Computed values

According to PBEsol, bcc bismuth has a density of states within about 0.2 eV of the Fermi level of 0.643 states/eV per atom.
According to PBE+D3, monoclinic Ga1 Sb1 Se2 Te1 (Cm) (ε_biax = -1% in the (100) plane) has a density of states within about 0.2 eV of the Fermi level of 0.193 states/eV per atom.
According to PBEsol, ScCd (Pm-3m) (on the lattice of ScAg) has a density of states within about 0.2 eV of the Fermi level of 1.071 states/eV per atom, a mean Fermi velocity of 3.221 10⁵ m/s, a shear modulus (Hill average) of 43.57 GPa, a Young's modulus (Hill average) of 115.7 GPa, an elastic constant C11 of 134.3 GPa and an elastic constant C12 of 101.1 GPa.
According to r2SCAN, hexagonal Ga2 La1 (P6/mmm) has a density of states within about 0.2 eV of the Fermi level of 0.453 states/eV per atom and a mean Fermi velocity of 5.265 10⁵ m/s.
At the r2SCAN level, C15 ZrMo₂ shows a density of states within about 0.2 eV of the Fermi level of 0.518 states/eV per atom.
At the r2SCAN level, rock-salt hafnium nitride (Fm3̄m) shows a density of states within about 0.2 eV of the Fermi level of 0.298 states/eV per atom, a mean Fermi velocity of 11.13 10⁵ m/s, a shear modulus (Hill average) of 166.9 GPa, a Young's modulus (Hill average) of 418.7 GPa, an elastic constant C11 of 613.4 GPa and an elastic constant C12 of 118.6 GPa. In experiments on it, the shear modulus is 141 GPa (isotropic average), the Young's modulus is 420 GPa (ceramic, 298 K, stoichiometric, porosity unknown), the C11 is 679 GPa (rock salt) and the C12 is 119 GPa (295 K, neutron scattering).
At the r2SCAN level, TiWO4 (I-4m2) shows a density of states within about 0.2 eV of the Fermi level of 0.306 states/eV per atom.
At the PBEsol level, cubic iron palladium (Pm3̄m) (remark: not the ground state) shows a density of states within about 0.2 eV of the Fermi level of 1.454 states/eV per atom, a mean Fermi velocity of 2.709 10⁵ m/s, a spin polarisation near the Fermi level of -85.58 % and a largest spin moment on one atom of 3.090 μB. Experimentally, FePd (CuAuI type, P4/mmm) has an ordered moment of 2.85 μB (for Fe).